DFT results

At the r²SCAN level, FeCo2Si3(110) in P212121, #19 shows a work function of 5.10 eV.

At the r²SCAN level, Li2Ta5Ru3Ir3Al2Sn3(015) in Imm2, #44 (remark: may be polar) shows a surface energy of 2.21 J/m2.

At the r²SCAN level, K2NbMo7S16 in P1 shows a magnetic moment of 0.00 μB/atom.

According to HSEsol, zinc metavanadate in C2/m, #12 has a theoretical least direct gap of 4.14 eV, a density of 3.94 g/cm³ and an energy above competing phases of 7 meV/atom. As measured, it has a smallest direct gap of 2.6 eV (powder, diffuse reflectance). As measured, ZnV2O6 (C2) has a density of 4.38 g/cm³ (single crystal, X-ray density).